Calculated properties

crystal	symmetry	system	method	remark	static dielectric constant	lab value
InGaAlP3	P3m1	+2% (0001) biaxial strain, out-of-plane dimension fixed	DFT (PBEsol)	doubtful	13.1	-
caesium hexachloroplatinate	Fm-3m	uniaxial strain ∥ [001]: -1.5%	DFT (PBE)	-	6.0	-
zinc-blende scandium monophosphide	-	-	DFT (PBEsol)	-	13.0	-
titania (anatase)	-	biaxial ε∥ = +2.4%, (001) plane	DFT (PBE)	doubtful	233.5	unstrained TiO2 (anatase, I41/amd): static permittivity = 31 (average over directions)
LiCl	P63mc	-	DFT (PBE)	-	4.8	LiCl (Fm-3m): static permittivity = 11.05 (298 K, at 2 MHz)
rutile ZnF2	P42/mnm	-	DFT (PBEsol)	-	7.9	-
GaAl4PAs4	R3m	+2% biaxial strain in the (0001) plane	DFT (PBE)	doubtful	12.6	-
anhydrous lithium hydroxide	P4/nmm	-	DFT-LDA	-	9.6	-
Al3As2P	P3m1	-	DFT (PBE)	-	11.2	-
cubic perovskite RbZnF3	Pm-3m	-	r2SCAN+D3(BJ)	-	7.3	-
α-trilithium nitride	-	biaxial ε∥ = -1%, (0001) plane	r2SCAN meta-GGA	-	9.6	unstrained Li3N (P6/mmm): static permittivity = 6 (along c, infrared reflectivity)
silver aluminium telluride	I-42d	biaxial ε∥ = +0.75%, (001) plane	DFT (PBE)	doubtful	11.0	-